Computed values

With LDA, we obtain for ordered InP0.4As0.4Sb0.2 (space group No. 160) a cell volume per atom of 28 Å^3/atom. Calculations on ordered In0.4Ga0.2Al0.4Sb (space group No. 160) (at 2 gigapascals) with PET-OMat-S (machine-learned potential) yield a cell volume per atom of 31 Å^3/atom. Calculations on YPt3P (space group P4mm) with PBEsol yield a cell volume per atom of 17 Å^3/atom. With r2SCAN, we obtain for ordered Ag2Si0.5Ge0.5S3 (space group No. 8) a cell volume per atom of 22 Å^3/atom. With r2SCAN, we obtain for Hf2Pd (space group I4/mcm) a cell volume per atom of 20 Å^3/atom. Experimentally, Hf2Pd (I4/mmm) has a volume of 19.48 Å³/atom (diffraction). Calculations on AgYBaSe3 (space group No. 63) with r2SCAN yield a cell volume per atom of 27 Å^3/atom. Experimentally, it has a volume of 26.36 Å³/atom (diffraction). Calculations on Y4P3Se (space group No. 139) with LAK yield a cell volume per atom of 24 Å^3/atom. With PBEsol, we obtain for Zn3BeSe4 (space group No. 160) a cell volume per atom of 21 Å^3/atom. With MACE-MPA-0+D3(BJ) (machine-learned potential), we obtain for IrRbTe2 (space group No. 194) a cell volume per atom of 29 Å^3/atom. Calculations on Sr6S5Te (space group No. 12) with r2SCAN+rVV10 yield a cell volume per atom of 29 Å^3/atom. With r2SCAN, we obtain for Ag5Pt (space group No. 65) a cell volume per atom of 17 Å^3/atom. With PET-MAD-S 1.6+D3(BJ) (machine-learned potential), we obtain for ordered Sb2S1.5Se0.5Te (space group No. 160) a cell volume per atom of 27 Å^3/atom. Calculations on ordered In0.5Ga0.25Al0.25Sb0.75As0.25 (space group No. 1) (-2% isotropic strain within the (001) plane) with r2SCAN yield a cell volume per atom of 30 Å^3/atom. Calculations on Ba4AsBr5 (space group Immm) with PBEsol yield a cell volume per atom of 39 Å^3/atom. With B1WC, we obtain for chalcopyrite GaAgSe2 a cell volume per atom of 24 Å^3/atom. In experiments on it, the volume is 24.42 Å³/atom (diffraction). Calculations on Mo2TiSi2C5 (space group No. 160) (+1% isotropic strain within the (0001) plane) with PET-OMAD-S (machine-learned potential) yield a cell volume per atom of 12 Å^3/atom. Calculations on TlNaS (space group P4/nmm) with vdW-DF3-opt2 yield a cell volume per atom of 25 Å^3/atom. Calculations on TiSiCSn (space group No. 160) with HSE06 yield a cell volume per atom of 18 Å^3/atom. Calculations on SrPt2Cu3 (space group P6/mmm) with HSE06 yield a cell volume per atom of 17 Å^3/atom. Calculations on SiCl3 (space group R-3) (at 8 GPa) with PBEsol+D3 yield a cell volume per atom of 20 Å^3/atom. With HSE06+D3, we obtain for ZrCl4 (space group I-42m) a cell volume per atom of 35 Å^3/atom. Experimentally, ZrCl4 (P2/c) has a volume of 27.82 Å³/atom (diffraction). Calculations on Ru2BaP2 (space group No. 69) with MACE-MPA-0 (machine-learned potential) yield a cell volume per atom of 20 Å^3/atom. With r2SCAN+D4, we obtain for LiCsSO4 (space group No. 216) a cell volume per atom of 17 Å^3/atom. Experiment gives LiCsSO4 (Pnma) a volume of 16.19 Å³/atom (diffraction). Calculations on Pb3CdSnS5 (space group R3m) with LDA yield a cell volume per atom of 23 Å^3/atom.